Task: estimate the DFT (PBE) result for Al2InBP4 (space group P3m1, #156).
Answer: volume 19.9 Å3/atom

Task: estimate the DFT (PBE) result for Ir4InCuO8 (space group F-43m, #216).
Answer: volume 12.5 Å3/atom

Q: What does DFT (PBE) give for ordered Si0.25Ge0.75O2 (space group Immm, #71) (biaxially strained by -2% in the (001) plane)?
A: The volume is 9.0 Å3/atom.

In the lab, HgCl (I4/mmm) shows a volume of 27.35 Å³/atom (diffraction).
Q: What does r²SCAN+D3(BJ) give for calomel (mercurous chloride)?
A: The volume is 27.2 Å3/atom.

Task: estimate the PBE+D3(BJ) result for TaPtS4 (space group P2/m).
Answer: volume 19.1 Å3/atom

Task: estimate the PET-OMat-S (machine-learned potential) result for Y2SiWO8 (space group I-4, #82) (uniaxially strained by +0.5% along [001]).
Answer: volume 11.9 Å3/atom

Experiment gives V3Se4 (C2/m) a volume of 18.24 Å³/atom (diffraction).
Q: What does PET-OMat-S (machine-learned potential) give for V3Se4 (space group C2/m, #12)?
A: The volume is 18.0 Å3/atom.

In the lab, LaNbO4 (C2/c) shows a volume of 13.95 Å³/atom (diffraction).
Q: What does PET-OMAD-S (machine-learned potential) give for lanthanum niobate (space group P-4m2, #115)?
A: The volume is 12.6 Å3/atom.

As measured, HfO2 (Fm-3m) has a volume of 11.15 Å³/atom (diffraction).
Q: What does DFT (PBEsol) give for cubic HfO2 (space group Fm-3m)?
A: The volume is 10.5 Å3/atom.

In experiments on MgGeO3 (C2/c) at ambient pressure, the volume is 10.88 Å³/atom (293 K, diffraction).
Task: estimate the PET-MAD-S 1.6+D3(BJ) (machine-learned potential) result for clinopyroxene magnesium metagermanate (1.5 GPa).
Answer: volume 10.6 Å3/atom

Task: estimate the PET-OMat-S (machine-learned potential) result for MnCoFe2 (space group P4/mmm, #123).
Answer: volume 11.1 Å3/atom

Experimentally, ZnS (R3m) has a volume of 19.85 Å³/atom (15-layer polytype, diffraction).
Task: estimate the Stillinger-Weber (force field) result for 15R-zinc sulfide (space group R3m, #160) (initial symmetry R3m, configuration 2).
Answer: volume 19.7 Å3/atom